DFT results

Crystal  Space group  System  measured  Theory  Remark  Result
Ni3In3Sb2  Pmm2  -  -  MACE-MPA-0 (machine-learned potential)  -  atomic volume 21 Å3/atom
InGa₃O₆  #8  -  -  PBEsol  doubtful  mass density 6.374 g/cm3; average distance from each atom to its closest neighbor 1.918 Å; lattice parameter a 11.37 Å; length of lattice vector b 3.101 Å; cell parameter along the c axis 6.449 Å; β (conventional cell) 105.8 degrees
Li2ClF  P4/mmm  +3% uniaxial strain along [100]  -  revTPSS  without LO-TO splitting  ω_max(Γ) 515 cm^-1
TaSiC2  P63mc  -2.25% uniaxial strain along [1-100]  -  r2SCAN  -  near-Fermi-level density of states (DOS, window half-width ≈ 0.2 eV) 0.347 states/eV per atom
zinc-blende ZnS  #216  -  volume = 19.78 Å³/atom (diffraction)  PBEsol  -  atomic volume 19 Å3/atom
B2 ZrCu  -  biaxially strained by +1.5% in the (111) plane  -  revPBE  -  magnetization M 0.0 μ_B/atom
Si₂CO₆  #5  biaxially strained by -1.5% in the (001) plane  -  PET-OMat-S (machine-learned potential)  -  atomic volume 10 Å3/atom
WMoTe₄  #12  -  -  LDA  -  computed min. direct gap 0.939 eV
Zn₂Sn₃MgO₆  #99  -  -  rev-vdW-DF2  -  E_form -1.5 eV atom⁻¹
NiAlF5  C2/m  -0.8% biaxial strain in the (001) plane  -  PBEsol+U  -  magnetization M 0.0 μ_B/atom
Pb₃SeO₆  #63  at 1.5 GPa  -  LDA  -  computed energy band gap 1.8 eV
Mo₂SeS₃  -  nanosheet, uniaxial Δa/a_0 = +1.6%, with a the shortest lattice vector  -  HSE06@PBE  -  computed energy band gap 2.2 eV
Sn4CGe3  Amm2  -  -  LDA  -  E_form 0.4 eV atom⁻¹
MoSeTe  #6  +1.5% [001] uniaxial strain, lateral dimensions fixed  -  rev-vdW-DF2  -  strain-induced change in total energy 0.539 meV atom⁻¹; applied uniaxial stress (σ > 0 for tension) 0.613 GPa
Al₂LuLaO₆  #225  -  -  PBEsol  -  E_form -3.3 eV atom⁻¹
Al₃ScN₄  #221  -  -  PBE  -  E_form -1.4 eV atom⁻¹